First-principles data

FeNiBAs [Pm], at p = 6 GPa | DFT-PBE (remark: doubtful: the cell isn't fully relaxed) | calculated band gap 0.00 eV
SrMg2Bi2 [P-3m1], on the lattice of CaMg2Bi2 | DFT-PBEsol | calculated band gap 0.58 eV
FeCoB2 [I-4m2], -2.25% biaxial strain in the (001) plane, other dimensions held | DFT-PBE | DOS within ~0.2 eV of E$_F$ 0.526 states/eV per atom | degree of spin polarisation around E$_F$ -45.02 % | largest local spin magnetic moment μ$_{spin}$ 1.500 μ_B | strain energy per atom 16.84 meV per atom | mean in-plane normal stress in the tension-positive convention -15.65 GPa
YScInN$_3$ [Cm], applied [001]–[010] shear of +3% | DFT-r2SCAN | mean NN distance 2.281 Å | shortest Sc–neighbor distance in the first coordination shell 2.227 Å | d$_{max}$ from Sc to its first coordination shell 2.439 Å
rocksalt AlN | DFT-PBE | G$_{VRH}$ 219.8 GPa | VRH-averaged elastic modulus E 508.1 GPa | elastic stiffness c11 418.0 GPa | elastic stiffness c12 160.5 GPa | elastic stiffness c44 314.4 GPa; vs lab value: AlN (P63mc): shear modulus 130.8 GPa; AlN (phase not stated): Young's modulus 310 GPa (ceramic, liquid-phase sintered)
Ti$_2$Ta$_2$Ir$_5$Ni [P4mm] | PET-OMat-S (machine-learned potential) | ΔE$_f$ -0.54 eV/atom
La$_2$O$_2$Bi$_2$Se$_3$S, 2D sheet | DFT-HSE06 | calculated band gap 1.11 eV
alpha-Fe | SevenNet-0 (machine-learned potential) | volume per atom 11.5 A^3/atom; vs lab value: volume 11.73 Å³/atom (diffraction)
ZrW [Cmmm] | DFT (LDA) | volume per atom 17.6 A^3/atom
CdIn [Cmmm] | LAK | total density of states (TDOS) at E$_F$ 0.417 states/eV per atom
Sn$_2$GeSiO$_8$ [Pmmm] | DFT-PBE | hole effective mass (harmonic mean over directions) 1.645 m₀ | G$_{VRH}$ 98.11 GPa | VRH-averaged elastic modulus E 252.1 GPa | Poisson's ratio (Voigt–Reuss–Hill average) 0.285 | polycrystalline longitudinal sound velocity 7.403 km s⁻¹
PtIrGe$_2$ [Pmc2$_1$], +1.6% (001) biaxial strain | DFT-PBEsol | unit cell dimension a 3.734 Å | unit-cell parameter b 6.279 Å | c-axis length 5.479 Å | ρ 13.77 g/cm^3 | mean NN distance 2.476 Å | shortest Ir–neighbor distance in the first coordination shell 2.472 Å
MoSn$_3$S$_8$ [R$\bar{3}$m] | DFT-r2SCAN | DOS within ~0.4 eV of E$_F$ 0.449 states/eV per atom
Zr$_3$GeO$_8$ [Amm2] | DFT-PBEsol | average electron effective mass 0.74 m₀
Co$_2$Pd [P$\bar{3}$m1], -1% (0001) biaxial strain | MEAM (force field) | volume per atom 12.3 A^3/atom
MoSi$_7$C$_8$ [R3m], -0.5% [0001] uniaxial strain | DFT-r2SCAN | DOS within ~0.4 eV of E$_F$ 0.113 states/eV per atom | strain energy per atom 0.450 meV per atom | applied uniaxial stress (σ > 0 for tension) -2.706 GPa
GaScO$_3$ [R3c] | DFT-PBE | average electron effective mass 0.47 m₀
SbTaO$_4$ [Cmmm] | SevenNet-l3i5 (machine-learned potential) | ΔE$_f$ -2.05 eV/atom
cubic CaTiO$_3$ [Pm$\bar{3}$m] | DFT-PBEsol | volume per atom 11.4 A^3/atom; vs lab value: CaTiO3 (Pnma): volume 11.18 Å³/atom (298 K, diffraction)
Li$_2$PdGa [F$\bar{4}$3m] | MS2 | DOS within ~0.2 eV of E$_F$ 0.357 states/eV per atom | mean Fermi velocity ⟨v$_F$⟩ 8.715 10⁵ m/s
Hg$_2$SeTe [P3m1], -2.4% [11$\bar{2}$0] uniaxial strain | Stillinger-Weber (force field) | volume per atom 30.6 A^3/atom
HfSi$_2$ [Fm$\bar{3}$m] | DFT-r2SCAN | ρ 6.430 g/cm^3 | mean NN distance 2.700 Å | unit cell dimension a 6.235 Å | d$_{min}$(Hf–any atom) 2.700 Å; vs lab value: HfSi2 (C49, Cmcm): density 8.05 g/cm³ (X-ray density)
RbKZn$_2$F$_6$ [P4/mmm] | DFT-PBEsol (remark: doubtful) | hole effective mass (harmonic mean over directions) 1.147 m₀
antifluorite Na$_2$Se | GW (G₀W₀@PBE) | calculated band gap 3.55 eV
Co$_2$Pt$_2$PdNi [C2/m], -1% (001) biaxial strain | DFT-PBE | DOS within ~0.2 eV of E$_F$ 1.084 states/eV per atom | degree of spin polarisation around E$_F$ -59.21 % | largest local spin magnetic moment μ$_{spin}$ 1.932 μ_B | strain energy per atom 2.869 meV per atom | mean in-plane normal stress in the tension-positive convention -3.433 GPa
ZrWS$_2$Se$_2$, 2D sheet | DFT-PBEsol (remark: doubtful) | DOS within ~0.2 eV of E$_F$ 0.490 states/eV per atom
ZnGeN$_2$ [R3m], +1.6% equibiaxial strain in (0001), other strain components zero | DFT-PBE | calculated band gap 0.00 eV; vs lab value: unstrained ZnGeN2 (Pna21): band gap 3.3 eV (approximate value)
InLuO$_3$ [P3m1] | DFT-PBE | lowest ω$_{opt}$(Γ) (< 0 if imaginary) 96.13 cm⁻¹ | average high-frequency dielectric constant 4.952 | mean long-wavelength refractive index 2.225
rhombohedral Sb [R$\bar{3}$m], at p = 2 GPa | PET-OMAD-S (machine-learned potential) | volume per atom 28.4 A^3/atom; vs lab value: Sb (R-3m) at ambient pressure: volume 29.99 Å³/atom (78 K, diffraction)
MgSiAs$_2$ [Pna2$_1$] | TPSS | volume per atom 23.9 A^3/atom
HfTi$_3$O$_8$ [C2/m], +1.5% [001] uniaxial strain | WC (remark: doubtful) | average electron effective mass 0.91 m₀
V$_3$MoO$_6$ [R3] | DFT-PBE (remark: doubtful) | DOS within ~0.2 eV of E$_F$ 0.374 states/eV per atom | degree of spin polarisation around E$_F$ 68.57 % | largest local spin magnetic moment μ$_{spin}$ 1.299 μ_B